{"compound": "Ta₄MoCr", "space_group": "P4/mmm, no. 123", "method": "r2SCAN", "volume [Å³ per atom]": 16}
{"compound": "Hf₅Te₈", "space_group": "C2/m, no. 12", "system": "substitutional I on the Te site (site 1 of 3), substitution level 1/16", "method": "HSE06", "density of states within about 0.4 eV of the Fermi energy [states/eV per atom]": 0.370}
{"compound": "TiNbMo₂", "space_group": "F-43m, no. 216", "system": "neutral Ti antisite on the Mo site (next to 4 Mo and 4 Ti), supercell of 32 atoms", "method": "r2SCAN", "average nearest-neighbor outward relaxation at the defect site [Å]": 0.034, "maximum host-atom displacement Δr_max [Å]": 0.037}
{"compound": "VCo3", "space_group": "Pm-3m", "system": "Nb substituting for V, 1 in 8", "method": "r2SCAN+SOC", "substitution energy E_sub [eV]": 0.2}
{"compound": "WNi₆Ga", "space_group": "P4/mmm, no. 123", "system": "substitutional Al on the Ga site, substitution level 1/4", "method": "PBEsol", "substitution energy E_sub [eV]": -0.4}
{"compound": "Au3Al3SeS5", "space_group": "Cm", "method": "MACE-MPA-0 (machine-learned potential)", "GH [GPa]": 27.24, "polycrystalline Young's modulus (Hill) [GPa]": 73.20, "frequency of the highest optical mode at Γ in the computed cell [1/cm]": 420.4, "enthalpy of mixing ΔH_mix from the R-3m end members AuAlS₂ and AuAlSe₂ [meV/atom]": 6.932, "ν (Hill average)": 0.344, "vL (polycrystal) [km s⁻¹]": 4.306}
{"compound": "Ta2NiAl3", "space_group": "R-3m", "system": "Si substituting for Al, 1 in 12", "method": "r2SCAN", "density of states within about 0.4 eV of the Fermi energy [states/eV per atom]": 0.449}
{"compound": "(010) Y₃Ir surface", "space_group": "Pnma, no. 62", "system": "d_slab = 4.6 Å", "method": "PBEsol", "computed band gap Eg [eV]": 0.0, "lab value": "bulk Y3Ir (Pnma): band gap 0 eV (metallic, no gap)"}
{"compound": "Cs2ZrO3", "space_group": "Cmcm", "system": "neutral O vacancy (6-fold site), 36-atom cell, from the pure elements", "method": "SevenNet-l3i5+D3(BJ) (machine-learned potential)", "E_form [eV]": 5.8}
{"compound": "TaW₂Mo", "space_group": "P4mm, no. 99", "system": "neutral Mo antisite on the W site (14-fold site), relative to the pure elements, supercell of 32 atoms", "method": "PET-OMAD-S (machine-learned potential)", "E_form [eV]": -0.1}
{"compound": "MgIr₂Zn₆", "system": "(11-20) thin film, approximately 7 Å in thickness, {10-10}-oriented with respect to the parent hexagonal axes", "method": "r2SCAN", "remark": "doubtful", "density of states within about 0.2 eV of the Fermi energy [states/eV per atom]": 0.324}
{"compound": "CsCdCl₂Br", "space_group": "P4/mmm, no. 123", "method": "r2SCAN+D3(BJ)", "computed largest energy gap near the Fermi level [eV]": 1.988, "computed electronic gap between occupied and empty levels [eV]": 1.988}
{"compound": "AgCu3", "space_group": "P4/mmm", "method": "r2SCAN", "remark": "doubtful", "Fermi velocity averaged over the Fermi surface [10⁵ m/s]": 9.468}
{"compound": "BeZn2SeTe2", "space_group": "P3m1", "system": "(11-20) surface, 6.1 Å film", "method": "LDA", "valence band maximum below the vacuum level [eV]": 5.8}
{"compound": "La₂Ir₄CuGa₃", "space_group": "P-4m2, no. 115", "system": "neutral Ga antisite on the Ir site (site 1 of 3), relative to the pure elements, supercell of 30 atoms", "method": "vdW-DF", "remark": "doubtful: it includes the strain energy of another functional's geometry", "E_form [eV]": 1.1}
{"compound": "(010) Ba₂CN₂Br₂ surface", "space_group": "C2/m, no. 12", "system": "d_slab = 11.5 Å", "method": "r2SCAN", "conduction band minimum below the vacuum level [eV]": 1.2}
{"compound": "(010) La₂PdIn₂ surface", "space_group": "C2/m, no. 12", "system": "d_slab = 8.0 Å", "method": "PBEsol", "vacuum work function [eV]": 3.1}
{"compound": "(110) La₂InGe surface", "space_group": "Amm2, no. 38", "system": "d_slab = 9.4 Å", "method": "r2SCAN", "vacuum work function [eV]": 3.3}
{"compound": "NaCdVO₄", "space_group": "Cmcm, no. 63", "system": "substitutional S on the O site (2-fold site), substitution level 1/16", "method": "r2SCAN+rVV10", "remark": "doubtful: it includes the strain energy of another functional's geometry", "substitution energy E_sub [eV]": 2.4}
{"compound": "(11-20) SrPtO₃ surface", "space_group": "R-3, no. 148", "system": "d_slab = 8.3 Å", "method": "r2SCAN+D3(BJ)", "conduction band minimum below the vacuum level [eV]": 3.6}
{"compound": "ordered In₀.₂₅Al₀.₇₅Sb", "space_group": "R3m, no. 160", "system": "substitutional Si on the Sb site (site 1 of 4), 6.25% Si-doped", "method": "HSE06", "computed largest energy gap near the Fermi level [eV]": 1.275, "computed electronic gap between occupied and empty levels [eV]": 0.000}
{"compound": "VNbO₄", "space_group": "P-6m2, no. 187", "system": "neutral vacancy on the Nb sublattice, relative to the pure elements, supercell of 24 atoms", "method": "LDA", "remark": "doubtful: it includes the strain energy of another functional's geometry", "E_form [eV]": 6.8}
{"compound": "ScTi₃", "space_group": "P6₃/mmc, no. 194", "system": "neutral vacancy on the Sc sublattice, titanium-rich, 24 atoms/cell", "method": "PET-MAD-S 1.6 (machine-learned potential)", "E_form [eV]": 2.6}
{"compound": "Zr₂Ta₃Ir", "space_group": "P6₃/mmc, no. 194", "method": "MACE-MPA-0 (machine-learned potential)", "ΔEf [eV/atom]": -0.3}
{"compound": "Sc6Zr2Ag", "system": "(10-10) film, about 15 Å thick (on the ordered crystal's own axes), with Lu for the outermost Sc", "method": "HSE06", "density of states within about 0.2 eV of the Fermi energy [states/eV per atom]": 1.052}
{"compound": "Sr₂IrCu₃Ga₄", "space_group": "P-4m2, no. 115", "system": "neutral Cu antisite on the Ga site (site 3 of 3), relative to the pure elements, supercell of 30 atoms", "method": "HSE06", "remark": "doubtful: it includes the strain energy of another functional's geometry", "E_form [eV]": 1.2}
{"compound": "(110) RhNi₄ surface", "space_group": "I4/m, no. 87", "system": "d_slab = 7.9 Å", "method": "PBEsol", "density of states within about 0.2 eV of the Fermi energy [states/eV per atom]": 1.573, "spin polarisation in the vicinity of the Fermi level [%]": -52.48, "largest single-site spin moment (m_max) [μ_B]": 0.830}
{"compound": "(110) Heusler TiCo₂Si surface", "system": "d_slab = 8.0 Å", "method": "PBEsol", "magnetic moment [μ_B/atom]": 0.0}
{"compound": "NbSeTe", "space_group": "R3m, no. 160", "system": "atomically thin sheet, layer count 1", "method": "LDA", "density of states within about 0.2 eV of the Fermi energy [states/eV per atom]": 1.019}
{"compound": "Co2ZnSi", "space_group": "P4/mmm", "method": "r2SCAN", "volume [Å³ per atom]": 11}
{"compound": "(110) TaMn₄Al₃ surface", "space_group": "P4/mmm, no. 123", "system": "d_slab = 4.2 Å", "method": "HISS", "computed band gap Eg [eV]": 0.0}
{"compound": "Hf₃Nb₃TiC₇", "space_group": "Cm, no. 8", "system": "neutral vacancy on the Hf sublattice (site 1 of 3), supercell of 42 atoms", "method": "HSE06", "density of states within about 0.4 eV of the Fermi energy [states/eV per atom]": 0.219}